At the DFT (PBE) level, the yttrium tantalum oxide YTaO4 (P2_1/c) shows a cell volume per atom of 12.7 Å3/atom. Measurements on YTaO4 (P2/c) find a volume of 12.25 Å³/atom (diffraction).